tetragonal In4P2AsSb (P-4m2, No. 115); r²SCAN; volume: 28.6 Å³/atom
orthorhombic SnGe2SiO8 (Pmmm, No. 47), +1% uniaxial strain along [010]; GGA-PBE; volume: 10.1 Å³/atom
monoclinic Sc2FeAlO6 (C2/m, No. 12); HSE; theoretical band gap: 0.00 eV
monoclinic YScN2 (C2/m, No. 12); GGA-PBEsol; shortest distance from N to its first shell of neighbours: 2.247 Å; longest distance from N to its first shell of neighbours: 2.425 Å
InS, sheet; SevenNet-0 (machine-learned potential) (remark: without LO-TO splitting); highest zone-center phonon: 296 cm-1
FeSi-type RuSi; GGA-PBE; lowest optical phonon at the zone centre (negative if imaginary): 157.3 cm⁻¹
tetragonal Au3In3N2Bi2 (P4mm, No. 99); GGA-PBE; formation energy: 0.44 eV/atom
trigonal WMoSSe3 (P3m1, No. 156), +0.8% uniaxial strain along [11-20]; PBE+D3(BJ); volume: 19.3 Å³/atom
TiPtS3Se, isolated sheet; HSE03; theoretical smallest direct gap: 1.677 eV
orthorhombic HfCr3N4 (Cmmm, No. 65); MACE-MPA-0 (machine-learned potential) (remark: without LO-TO splitting); highest zone-center phonon: 526 cm-1
HfZr2SiO8 (Pmm2); GGA-PBE; density: 6.530 g/cm³; mean distance to the nearest neighbour: 1.990 Å; lattice constant a: 3.485 Å; lattice constant b: 3.513 Å; lattice constant c: 10.74 Å; mean distance from the Si site to its 4 nearest neighbours: 1.917 Å
GaAl3N4 (Pm), Pm order with 42% unlike pairs; HSE06@PBE; theoretical band gap: 4.90 eV [expt.: Al0.75Ga0.25N (alloy, wurtzite, P63mc): band gap 5.25 eV (film, 300 K, deep-UV photoluminescence)]
NaCl-type CsF; r²SCAN; theoretical band gap: 6.11 eV [expt.: band gap 9.9 eV]
tetragonal LiMgP (P4/nmm, No. 129); GGA-PBEsol; electron effective mass: 0.43 m_e
coloradoite (HgTe); GGA-PBE; formation energy: -0.16 eV/atom [expt.: formation enthalpy -7.6 kcal/mol (298 K)]
tetragonal Al4P2AsSb (P-42m, No. 111); r²SCAN (remark: doubtful: it includes the strain energy of another functional's geometry); formation energy: -0.55 eV/atom
trigonal Cd4SeTe3 (P3m1, No. 156), -2% biaxial strain in the (0001) plane; GGA-PBEsol; volume: 31.9 Å³/atom
In3GaN4 (Cm), -1.2% biaxial strain in the (001) plane; GGA-PBE; lattice constant a: 12.67 Å; lattice constant b: 3.443 Å; lattice constant c: 6.081 Å; density: 6.627 g/cm³; mean distance to the nearest neighbour: 2.065 Å; shortest distance from In to its first shell of neighbours: 2.128 Å
tetragonal Pb3ZrTi2O9 (P4mm, No. 99), +1.5% biaxial strain in the (001) plane; PBE+U; hole mass (harmonic mean over directions): 0.579 m_e
cubic InSe (F-43m, No. 216); PBE+D3(BJ); density of states within about 0.2 eV of the Fermi level: 0.594 states/eV per atom; mean Fermi velocity: 4.788 10⁵ m/s; energy relative to the P63/mmc structure: 259.2 meV/atom
trigonal Sc3YIn2Ga3N9 (P31m, No. 157); GGA-PBEsol; formation energy: -0.89 eV/atom
nitratine (NaNO3) (R-3c, No. 167), -0.75% biaxial strain in the (0001) plane; PBE+D3(BJ); volume: 12.4 Å³/atom [expt.: unstrained NaNO3 (R-3c): volume 12.48 Å³/atom (293 K, diffraction)]
rock-salt BaTe (Fm-3m), +3.6% uniaxial strain along [001]; DFT-LDA; energy relative to the unstrained cell: 11.54 meV/atom; uniaxial stress, positive in tension: 2.470 GPa
trigonal Hf2ZrSe6 (P-3m1, No. 164), +0.8% biaxial strain in the (0001) plane; rev-vdW-DF2; energy relative to the unstrained cell: 1.407 meV/atom; mean in-plane stress, positive in tension: 1.084 GPa
tetragonal WP (I4_1md, No. 109), on the lattice of TaP; GGA-PBEsol; bulk modulus: 182 GPa
Rh2O3(III)-type In2O3; GGA-PBEsol; lowest optical phonon at the zone centre (negative if imaginary): 58.81 cm⁻¹
rhombohedral Ga2SeS (R3m, No. 160), +2.25% shear strain between [1-100] and [0001]; PBE+D3(BJ); lowest optical phonon at the zone centre (negative if imaginary): 61.71 cm⁻¹
orthorhombic TiMoAl4 (F222, No. 22); GGA-PBE; density: 4.352 g/cm³; mean distance to the nearest neighbour: 2.693 Å; lattice constant a: 5.029 Å; lattice constant b: 8.366 Å; lattice constant c: 9.131 Å; mean distance from the Mo site to its 10 nearest neighbours: 2.784 Å
cubic perovskite SrZrO3; HSE; theoretical smallest direct gap: 5.297 eV
CoNi2Si6 (P-3m1); TPSS; density of states within about 0.2 eV of the Fermi level: 0.194 states/eV per atom
Pb2CGe (R3m), on the lattice of Sn2CGe; GGA-PBE; density of states within about 0.2 eV of the Fermi level: 0.215 states/eV per atom; mean Fermi velocity: 5.575 10⁵ m/s
ScTaO4 (P21), +1% uniaxial strain along [100]; GGA-PBE; longest distance from O to its first shell of neighbours: 2.228 Å; mean transverse strain: -0.265 %